Calculated properties

With BEEF-vdW, we obtain for Cl substituting for Te in Mo2Se3Te (P-6m2) (1 in 6) a calculated widest band gap in the vicinity of the Fermi level of 0.761 eV and a calculated E$_{LUMO}$ − E$_{HOMO}$ of 0.000 eV. When Mo2Se3Te (alloy, P63/mmc) is measured, the optical gap is 1.42 eV (1 layer, photoluminescence peak).
With MS1, we obtain for Sc substituting for Y in YCuSi (P63/mmc) (1 in 8) (remark: doubtful: it includes the strain energy of another functional's geometry) a substitution energy of 0.4 eV.